Computed values

Crystal & Symmetry & Case & Theory & Result & observed \\
\hline
CdCN2 & R-3m & electrons & r2SCAN + SOC & S at carrier concentration 1e+18 cm⁻³ and T = 600 K -638 μV/K; S at carrier concentration 1e+19 cm⁻³ and T = 600 K -441 μV/K; S at carrier concentration 1e+20 cm⁻³ and T = 600 K -255 μV/K; S at carrier concentration 1e+21 cm⁻³ and T = 600 K -102 μV/K & - \\
Ca₃B₄H₁₂O₃ & Cmc2₁ & valence-band holes & r2SCAN + SOC & S at carrier concentration 1e+18 cm⁻³ and T = 600 K 713 μV/K; S at carrier concentration 1e+19 cm⁻³ and T = 600 K 515 μV/K; S at carrier concentration 1e+20 cm⁻³ and T = 600 K 318 μV/K; S at carrier concentration 1e+21 cm⁻³ and T = 600 K 128 μV/K & - \\
azurite Cu₃(CO₃)₂(OH)₂ & - & - & r2SCAN & specific isochoric heat capacity cv at T = 298 K 0.646 J g⁻¹ K⁻¹ & - \\
wurtzite CuI & P63mc & - & r2SCAN and r2SCAN+rVV10 & no 2.373; index of refraction for c-polarized light 2.403 & CuI (cubic, F-43m): refractive index 2.346 (at 589 nm); CuI (marshite, F-43m): refractive index 2.313 (at 670.8 nm, natural crystal, Li line) \\
brannerite-type V₂MnO₆ & - & - & HSE06 & high-frequency dielectric constant 5.39; n 2.32; birefringence magnitude 0.251; below-gap reflectance 0.158; electronic polarizability αe 14.4 Å³ per formula unit & - \\
TaRhBa₂O₆ & P6₃/mmc & at 300 K & r2SCAN & single-grain lattice thermal conductivity κl (a axis, 100 nm grain) 3.6 W/(m K); b-axis κph within one 100 nm crystallite 3.6 W/(m K); κL ∥ c (within one 100 nm grain) 3.1 W/(m K) & - \\
FeTaB & P6̄2m & - & r2SCAN & average on-site force constant of Ta 308 N/m; average on-site force constant of Fe 241 N/m; average on-site force constant of B 186 N/m & - \\
LaSiO₃F & P6̄2c & - & r2SCAN & cell volume per atom 13 Å³ per atom & volume 13.15 Å³/atom (diffraction) \\